Simulation summary

formula; symmetry; case; observed; method; remark; result
Mg3MoN3; #63; +1.6% biaxial strain in (001), no Poisson relaxation; -; PBEsol; -; "average DOS within approximately ±0.4 eV of the Fermi level 0.156 states/eV per atom; strain energy 5.873 meV/atom; mean in-plane stress σ_∥ (positive = tensile) 5.030 GPa"
Ti2FeNi9; P4/mmm; -; -; MACE-MPA-0 (machine-learned potential); -; "elastic modulus C44 124.6 GPa; Voigt-Reuss-Hill Poisson ratio ν_VRH 0.290; longitudinal acoustic velocity (polycrystalline average) 6.413 km/s; aggregate shear-wave velocity V_S 3.489 km/s; θ_D from elastic constants 511.8 K"
COSe; #160; 1 GPa; -; r2SCAN+D3(BJ); doubtful; electron band mass 1.38 mₑ
CuMnO2; P-1; +2% biaxial strain in the (001) plane; unstrained CuMnO2 (C2/m): volume = 11.38 Å³/atom (diffraction); SevenNet-0 (machine-learned potential); -; cell volume per atom 12.5 Å³ per atom
Y3ScGa2Se6; Cm; +1.6% biaxial strain in the (100) plane; -; r2SCAN+SOC; -; calculated E_g 0.00 eV
Co3GaC; #221; -; -; AM05; without LO-TO splitting; highest phonon wavenumber at q = 0 (without LO–TO splitting) 676 cm⁻¹
Ruddlesden–Popper K2SrTa2O7; -; -3% [110] uniaxial strain; unstrained K2SrTa2O7 (Ruddlesden-Popper type, I4/mmm): a = 3.977, c = 21.706 Å; HSE06; -; "unit cell dimension a 3.939 Å; lattice constant c 22.01 Å; ρ_calc 6.225 g/cm^3; mean NN distance 2.138 Å; shortest O–neighbor distance in the first coordination shell 1.850 Å; longest O bond length in the first coordination shell 2.119 Å"
InAl7N2P6; #25; -; -; LDA; doubtful: it includes the strain energy of another functional's geometry; heat of formation -0.60 eV/atom
Sr2Au6Ge; #225; -; -; TPSS; -; calculated E_g 0.00 eV
TaMo2N3; #155; -; -; LDA; -; calculated E_g 0.00 eV
OsAlO4; P21/c; -; -; MACE-MPA-0 (machine-learned potential); without LO-TO splitting; highest phonon wavenumber at q = 0 (without LO–TO splitting) 681 cm⁻¹
Cs2NiRhS4; P2/c; -3% uniaxial strain along [010], other dimensions held; -; HSE06; -; "highest spin moment of any atom 1.214 μ_B; strain energy 8.204 meV/atom; uniaxial stress (+ tensile, − compressive) -4.062 GPa"
Y2NiPdAs2; #26; -; -; r2SCAN; -; average DOS within approximately ±0.4 eV of the Fermi level 0.362 states/eV per atom
Ca2IrZnC; P4/mmm; at 10 GPa; -; SCAN; -; average DOS within approximately ±0.2 eV of the Fermi level 0.423 states/eV per atom
TaNbPd4; #65; +1% (001) biaxial strain; -; r2SCAN; -; "unit cell dimension a 4.800 Å; b-axis length 8.501 Å; lattice constant c 4.719 Å; ρ_calc 12.06 g/cm^3; mean NN distance 2.734 Å; shortest Nb–neighbor distance in the first coordination shell 2.735 Å"
PbB2Te4; #97; -; -; r2SCAN; -; θ_D from elastic constants 190.4 K
MgGeSbAs; #40; C2-type order, 58% pairs of dissimilar atoms; -; MS2; -; average DOS within approximately ±0.4 eV of the Fermi level 0.247 states/eV per atom
Hf4ZrS9Se; P3m1; -; -; SevenNet-l3i5+D3(BJ) (machine-learned potential); without LO-TO splitting; highest phonon wavenumber at q = 0 (without LO–TO splitting) 369 cm⁻¹
Cs2Ca2PAs; #11; -; -; MACE-MPA-0 (machine-learned potential); -; cell volume per atom 35.4 Å³ per atom
BC8 Si; -; -; band gap = 0.03 eV (BC8, direct); TM; -; calculated E_g 0.00 eV
Mg3Zn2STe4; #160; in the unit cell of Cd3Zn2STe4; -; PBEsol; -; m_h* (harmonic average over directions) 0.310 mₑ
Cs2CuSnTeSe3; #8; -; -; HSE06; -; calculated E_g 0.92 eV
Fe3Pd5; P4/mmm; -2.4% uniaxial strain along [100], other dimensions held; -; r2SCAN; -; "average DOS within approximately ±0.2 eV of the Fermi level 0.562 states/eV per atom; spin polarisation in the vicinity of the Fermi level -55.23 %; highest spin moment of any atom 3.221 μ_B"
Ti7In4; #166; +1% [0001] uniaxial strain; -; MACE-MPA-0 (machine-learned potential); -; "strain energy 0.924 meV/atom; uniaxial stress (+ tensile, − compressive) 1.531 GPa"
CaPdBN; #129; -; -; HSE06; -; cell volume per atom 13.6 Å³ per atom
Sn4C2AsSe; #187; -; -; PET-MAD-S 1.6 (machine-learned potential); -; "Hill shear modulus 41.22 GPa; Young's modulus (Voigt–Reuss–Hill average) 106.6 GPa; elastic modulus C11 129.8 GPa; elastic modulus C12 56.10 GPa; elastic modulus C13 58.31 GPa; elastic modulus C33 172.5 GPa"
crystalline borazine (BNH2); -; 1 GPa; -; non-SCC DFTB+LJ (tight binding); doubtful; m_h* (harmonic average over directions) 8.432 mₑ
In2Ga2P3As; Pm; -; -; WC; doubtful: it includes the strain energy of another functional's geometry; heat of formation -0.25 eV/atom
Ca3LaTe4; #65; -; -; LAK; -; average DOS within approximately ±0.2 eV of the Fermi level 0.314 states/eV per atom
VZn2; #12; in the unit cell of VAu2; -; r2SCAN; -; net magnetic moment μ 1.06 Bohr magnetons per atom
C34H24Se2; C2/c; -; -; r2SCAN+D3(BJ); -; cell volume per atom 9.8 Å³ per atom
Ni4PtAl3; #123; -; -; r2SCAN; -; heat of formation -0.63 eV/atom